{"formula": "alpha-cristobalite GeO2", "sg": "P4_12_12", "case": "(1 0 0) surface, 5.0 Å thick film", "xc": "GGA-PBE", "CBM depth below vacuum [eV]": 4.98}
{"formula": "AlAs", "case": "(1 1 0) surface, 14.2 Å thick film", "xc": "GGA-PBE", "CBM depth below vacuum [eV]": 4.44, "experiment": "AlAs (zincblende, F-43m): electron affinity = 3.5 eV (298 K)"}
{"formula": "Sb2SeTe2", "sg": "R3m", "case": "sheet, 3 layers", "xc": "r²SCAN+D3(BJ)", "remark": "doubtful", "CBM depth below vacuum [eV]": 4.07}
{"formula": "alpha-SnO", "sg": "P4/nmm", "case": "2D form, 1 ML", "xc": "LDA", "CBM depth below vacuum [eV]": 2.48, "experiment": "SnO (P4/nmm): electron affinity = 3.8 eV (printed film about 4 nm thick, UPS)"}
{"formula": "Ge3H", "case": "sheet", "xc": "revPBE", "CBM depth below vacuum [eV]": 3.67}
{"formula": "In3GaAs4", "sg": "Cm", "case": "(0 1 0) surface, 10.6 Å thick film", "xc": "GGA-PBEsol", "CBM depth below vacuum [eV]": 4.17}
{"formula": "Bi2Sb2SeTe4S", "case": "2D form", "xc": "r²SCAN+D3(BJ)", "remark": "doubtful", "CBM depth below vacuum [eV]": 4.75}
{"formula": "baddeleyite TiO2", "case": "(1 0 0) surface, 4.7 Å thick film", "xc": "rev-vdW-DF2", "CBM depth below vacuum [eV]": 5.50, "experiment": "TiO2 (phase not stated): electron affinity = 4.2 eV (approximate, solar cell photoanode)"}
{"formula": "HfZrO4", "sg": "Pmmn", "case": "(1 0 0) surface, 5.4 Å thick film", "xc": "HSE06@PBE", "CBM depth below vacuum [eV]": 1.64}
{"formula": "MgPbO2", "sg": "P4mm", "case": "2D form, 2-layer stack", "xc": "HSE06@PBE", "CBM depth below vacuum [eV]": 2.24}
{"formula": "MgSnCTe", "case": "(11-20) slab, roughly 8 angstroms thick, using the ordered phase's crystallographic axes, outermost tellurium atoms replaced by selenium", "xc": "HSE", "CBM depth below vacuum [eV]": 4.55}
{"formula": "Sn3SSe5", "sg": "R3", "case": "sheet, 1 layer", "xc": "PBE+D3(BJ)", "remark": "doubtful", "CBM depth below vacuum [eV]": 5.13}
{"formula": "α-GeSe", "sg": "Pnma", "case": "sheet, 2 layers", "xc": "rev-vdW-DF2", "CBM depth below vacuum [eV]": 3.73, "experiment": "GeSe (Pnma): electron affinity = 4.27 eV (ionisation energy less the band gap)"}
{"formula": "α-Ga2O3", "case": "(0001) surface, 4.5 Å thick film", "xc": "HSE06@PBE", "CBM depth below vacuum [eV]": 3.36, "experiment": "Ga2O3 (C2/m): electron affinity = 4 eV (approximate)"}
{"formula": "Al2SeS", "sg": "P3m1", "case": "2D form, 2-layer stack", "xc": "HSE06@PBE", "CBM depth below vacuum [eV]": 3.78}
{"formula": "BaAg2SnSe4", "sg": "I222", "case": "(0 1 0) surface, 11.6 Å thick film", "xc": "HSE06@PBE", "CBM depth below vacuum [eV]": 4.07}